First-principles data

crystal & symmetry & case & method & remark & result & measured \\
\hline
cubic ordered Ge2.5Si0.5N4 & F-43m, cubic & -0.75% (111) biaxial strain & HSE & - & calculated bandgap 3.32 eV & - \\
rhombohedral ordered Hg0.2Zn0.8S0.2Te0.8 & R3m, rhombohedral & uniaxial strain ε = +0.5% along [1-100] & r²SCAN & - & frequency of the lowest Γ-point optical mode (negative values denote imaginary frequencies) 19.06 cm-1 & - \\
rhombohedral Ca2PtGaO6 & R-3, rhombohedral & pressure: 12 GPa & GGA-PBEsol & - & electronic DOS in a window of about ±0.2 eV centered on the Fermi energy 0.478 states/eV per atom & - \\
BaMgPd2Zn & I-4m2 & - & HSE & doubtful: it includes the strain energy of another functional's geometry & ΔHf -0.64 eV per atom & - \\
tetragonal TaAu4 & I4/m, tetragonal & - & r²SCAN & - & average volume per atom 17.3 Å^3/atom & - \\
hexagonal MgMoN2 & P6_3/mmc, hexagonal & -1.5% (10-10) biaxial strain & AM05 & - & average volume per atom 9.4 Å^3/atom & unstrained MgMoN2 (P63/mmc): volume 9.68 Å³/atom (298 K, diffraction) \\
orthorhombic ordered Cs0.25Rb0.5K0.25H & Cmmm, orthorhombic & - & rev-vdW-DF2 & - & average volume per atom 25.3 Å^3/atom & - \\
rhombohedral SrAu2Zn & R-3m, rhombohedral & - & SevenNet-l3i5 (machine-learned potential) & - & elastic stiffness constant C44 14.04 GPa; Poisson's ratio νH in the Hill approximation 0.361; speed of sound (longitudinal, polycrystalline) 2.760 km s⁻¹; transverse sound velocity vt of the polycrystalline aggregate 1.286 km s⁻¹; elastic Debye temperature θD 149.3 K & - \\